Calculated properties

With r²SCAN, we obtain for W3MoGeSi7 in Cm a lattice constant a of 8.485 Å, a lattice constant b of 3.226 Å, a lattice constant c of 12.47 Å, a density of 9.313 g/cm³, a mean distance to the nearest neighbour of 2.592 Å and a β of the conventional cell of 106.7 °.
With PBE+D3(BJ), we obtain for ordered InSe0.5S0.5 in P-3m1 a lattice constant a of 3.945 Å, a lattice constant c of 16.39 Å, a density of 5.120 g/cm³, a mean distance to the nearest neighbour of 2.592 Å, a shortest distance from S to its first shell of neighbours of 2.546 Å and a longest distance from S to its first shell of neighbours of 2.546 Å.
Calculations on In2GaSb3 in P3m1 with PBE yield a lattice constant a of 4.601 Å, a lattice constant c of 22.51 Å, a density of 5.348 g/cm³ and a mean distance to the nearest neighbour of 2.784 Å.
With r²SCAN, we obtain for AlNbRu6 in P4/mmm (+2.4% isotropic strain within the (001) plane) a lattice constant a of 3.953 Å, a lattice constant c of 7.342 Å, a density of 10.52 g/cm³, a mean distance to the nearest neighbour of 2.674 Å, a shortest distance from Nb to its first shell of neighbours of 2.745 Å and a longest distance from Nb to its first shell of neighbours of 2.795 Å.
Calculations on VSn2S2Se4 in Cm (+1.5% isotropic strain within the (001) plane) with PBE+D3(BJ) yield a lattice constant a of 19.87 Å, a lattice constant b of 3.696 Å, a lattice constant c of 5.567 Å, a density of 5.429 g/cm³, a mean distance to the nearest neighbour of 2.555 Å and a shortest distance from V to its first shell of neighbours of 2.367 Å.
With PBEsol, we obtain for a freestanding sheet of As2Se3 (arsenic triselenide) a lattice constant a of 4.150 Å, a lattice constant b of 12.01 Å, a mean distance to the nearest neighbour of 2.395 Å, a height between the outermost atoms of 2.931 Å, a shortest distance from As to its first shell of neighbours of 2.379 Å and a longest distance from As to its first shell of neighbours of 2.461 Å.
With rev-vdW-DF2, we obtain for ordered Ge1.5Si0.5C in P3m1 a lattice constant a of 3.114 Å, a lattice constant c of 11.05 Å, a density of 4.831 g/cm³ and a mean distance to the nearest neighbour of 2.027 Å.
With PBE, we obtain for CoCuAl2 in P4/mmm (at 2.5 GPa) a lattice constant a of 2.872 Å, a lattice constant c of 5.960 Å, a density of 5.960 g/cm³, a mean distance to the nearest neighbour of 2.491 Å, a shortest distance from Al to its first shell of neighbours of 2.463 Å and a longest distance from Al to its first shell of neighbours of 3.172 Å.
With r²SCAN, we obtain for Mg3SeTe2 in Imm2 (+2.25% isotropic strain within the (010) plane) a lattice constant a of 4.546 Å, a lattice constant b of 13.11 Å, a lattice constant c of 6.408 Å, a density of 3.540 g/cm³, a mean distance to the nearest neighbour of 2.675 Å and a shortest distance from Te to its first shell of neighbours of 2.806 Å.
Calculations on ordered GaP0.625As0.375 in Pm with PBE yield a lattice constant a of 6.830 Å, a lattice constant b of 3.944 Å, a lattice constant c of 12.99 Å, a density of 4.449 g/cm³, a mean distance to the nearest neighbour of 2.400 Å and a β of the conventional cell of 90.01 °.
Calculations on Na2TiCr2O7 in Fmmm with PBE+U yield a lattice constant a of 5.851 Å, a lattice constant b of 11.21 Å and a lattice constant c of 16.73 Å.
Calculations on GaAl2BAs4 in Cm (under uniaxial strain of +2.4% in the [100] direction) with r²SCAN yield a lattice constant a of 14.64 Å, a lattice constant b of 3.827 Å, a lattice constant c of 6.717 Å, a density of 4.347 g/cm³, a mean distance to the nearest neighbour of 2.293 Å and a shortest distance from As to its first shell of neighbours of 2.172 Å.
With PBEsol, we obtain for Hf2Ta2NbC5 in R-3m (-2% isotropic strain within the (0001) plane) a lattice constant a of 3.123 Å, a lattice constant c of 39.54 Å, a density of 13.01 g/cm³, a mean distance to the nearest neighbour of 2.222 Å, a shortest distance from Hf to its first shell of neighbours of 2.253 Å and a longest distance from Hf to its first shell of neighbours of 2.277 Å.
Calculations on CoNi3Si8 in C2/m (under uniaxial strain of -1% in the [010] direction) with LDA yield a lattice constant a of 12.50 Å, a lattice constant b of 3.735 Å, a lattice constant c of 6.538 Å, a density of 5.075 g/cm³, a mean distance to the nearest neighbour of 2.287 Å and a shortest distance from Si to its first shell of neighbours of 2.279 Å.
Calculations on Ge2BiSbTe5 in Cm with r²SCAN yield a lattice constant a of 13.68 Å, a lattice constant b of 6.129 Å, a lattice constant c of 9.642 Å, a density of 6.273 g/cm³, a mean distance to the nearest neighbour of 2.818 Å and a β of the conventional cell of 133.1 °.
Calculations on CoAgNi in P3m1 (-1.5% uniaxial strain along [0001]) with PBEsol (remark: doubtful) yield a lattice constant a of 2.635 Å, a lattice constant c of 6.281 Å, a density of 9.918 g/cm³, a mean distance to the nearest neighbour of 2.461 Å, a shortest distance from Ag to its first shell of neighbours of 2.635 Å and a longest distance from Ag to its first shell of neighbours of 2.710 Å.
With PBE, we obtain for MgCdZn3O5 in R3m a lattice constant a of 3.320 Å, a lattice constant c of 41.24 Å, a density of 5.224 g/cm³ and a mean distance to the nearest neighbour of 2.007 Å.
Calculations on Sr2TiPbO6 in P4/mmm with PBE yield a lattice constant a of 4.129 Å, a lattice constant c of 8.207 Å, a density of 6.247 g/cm³, a mean distance to the nearest neighbour of 2.165 Å, a shortest distance from Pb to its first shell of neighbours of 2.064 Å and a longest distance from Pb to its first shell of neighbours of 2.198 Å.
With PBEsol, we obtain for Li2MnO2F in Cc (-2% isotropic strain within the (001) plane) a lattice constant a of 4.961 Å, a lattice constant b of 8.566 Å, a lattice constant c of 5.077 Å, a density of 3.918 g/cm³, a mean distance to the nearest neighbour of 1.926 Å and a shortest distance from O to its first shell of neighbours of 1.884 Å.
In experiments on BiFeO3 (R3c), a = 5.58, c = 13.872 Å (295 K, diffraction) and the density is 8.31 g/cm³ (polycrystal, pycnometer). With PBEsol, we obtain for BiFeO3 (bismuth ferrite) in R3c (remark: not the ground state) a lattice constant a of 5.460 Å, a lattice constant c of 13.37 Å, a density of 9.031 g/cm³, a mean distance to the nearest neighbour of 2.031 Å, a shortest distance from Bi to its first shell of neighbours of 2.375 Å and a longest distance from Bi to its first shell of neighbours of 2.432 Å.
With PBEsol, we obtain for rhombohedral double perovskite Ba2BiTaO6 (-1% isotropic strain within the (0001) plane) a lattice constant a of 6.027 Å, a lattice constant c of 14.81 Å, a density of 8.133 g/cm³, a mean distance to the nearest neighbour of 2.165 Å, a shortest distance from Ba to its first shell of neighbours of 2.694 Å and a longest distance from Ba to its first shell of neighbours of 3.057 Å.
With PBEsol, we obtain for YScInN3 in P3m1 a lattice constant a of 3.322 Å, a lattice constant c of 15.87 Å, a density of 6.364 g/cm³ and a mean distance to the nearest neighbour of 2.314 Å.
With PBE, we obtain for TiFeSn3 in Cmce a lattice constant a of 6.026 Å, a lattice constant b of 19.62 Å and a lattice constant c of 6.843 Å.
With PBEsol, we obtain for Fe5Co4Ni in R-3m (+1.5% biaxial strain in the (0001) plane) a lattice constant a of 4.018 Å, a lattice constant c of 24.02 Å, a density of 8.511 g/cm³, a mean distance to the nearest neighbour of 2.394 Å, a shortest distance from Ni to its first shell of neighbours of 2.416 Å and a longest distance from Ni to its first shell of neighbours of 2.460 Å.
With PBEsol, we obtain for TiCo2Al in P4/mmm a lattice constant a of 4.062 Å, a lattice constant c of 2.898 Å, a density of 6.691 g/cm³ and a mean distance to the nearest neighbour of 2.495 Å.
Calculations on ordered WS1.25Te0.75 in P3m1 (under uniaxial strain of -1% in the [1-100] direction) with PBE+D3(BJ) yield a lattice constant a of 3.252 Å, a lattice constant c of 25.54 Å, a density of 9.023 g/cm³, a mean distance to the nearest neighbour of 2.512 Å, a shortest distance from S to its first shell of neighbours of 2.409 Å and a longest distance from S to its first shell of neighbours of 2.435 Å.
Calculations on Ag2Co2Si2O7 in Ama2 with PBE+U yield a lattice constant a of 13.92 Å, a lattice constant b of 9.629 Å and a lattice constant c of 5.146 Å.
With PBEsol, we obtain for MnZnAl4Te8 in C2 (+0.5% isotropic strain within the (001) plane) a lattice constant a of 13.53 Å, a lattice constant b of 5.920 Å, a lattice constant c of 11.72 Å, a density of 4.910 g/cm³, a mean distance to the nearest neighbour of 2.643 Å and a shortest distance from Mn to its first shell of neighbours of 2.676 Å.
Calculations on ZnSiN2 in R3m (+1.2% biaxial strain in the (0001) plane) with PBEsol yield a lattice constant a of 3.095 Å, a lattice constant c of 15.40 Å, a density of 4.737 g/cm³, a mean distance to the nearest neighbour of 1.787 Å, a shortest distance from Zn to its first shell of neighbours of 1.939 Å and a longest distance from Zn to its first shell of neighbours of 2.098 Å.
Calculations on In5N2As3 in R3m (under uniaxial strain of +0.8% in the [0001] direction) with r²SCAN yield a lattice constant a of 3.977 Å, a lattice constant c of 50.35 Å, a density of 5.972 g/cm³, a mean distance to the nearest neighbour of 2.364 Å, a shortest distance from In to its first shell of neighbours of 2.164 Å and a longest distance from In to its first shell of neighbours of 2.664 Å.
As measured, unstrained MoSi2 (I4/mmm) has a density of 6.2 g/cm³ (pore-free). As measured, unstrained MoSi2 (MoSi2 type, I4/mmm) has a = 3.203, c = 7.887 Å. With PBE, we obtain for tetragonal molybdenum disilicide (under uniaxial strain of -0.8% in the [110] direction) a lattice constant a of 3.206 Å, a lattice constant c of 7.884 Å, a density of 6.235 g/cm³, a mean distance to the nearest neighbour of 2.603 Å, a shortest distance from Si to its first shell of neighbours of 2.602 Å and a longest distance from Si to its first shell of neighbours of 2.642 Å.
Calculations on Cu2Sc2S3Se in C2 with PBEsol yield a lattice constant a of 12.48 Å, a lattice constant b of 5.503 Å, a lattice constant c of 5.339 Å, a density of 3.894 g/cm³, a mean distance to the nearest neighbour of 2.334 Å and a β of the conventional cell of 114.1 °.